Computed values

Crystal; Symmetry; System; expt.; Theory; Result
MgCd3Se4; Amm2; +3% uniaxial strain along [100]; -; PBE; electron band mass 0.09 m0
AgAlS2; P3m1; -1% uniaxial strain along [1-100]; unstrained AgAlS2 (I-42d): band gap = 3.13 eV (single crystal, room-temperature gap); r2SCAN; computed E_g (direct) 2.363 eV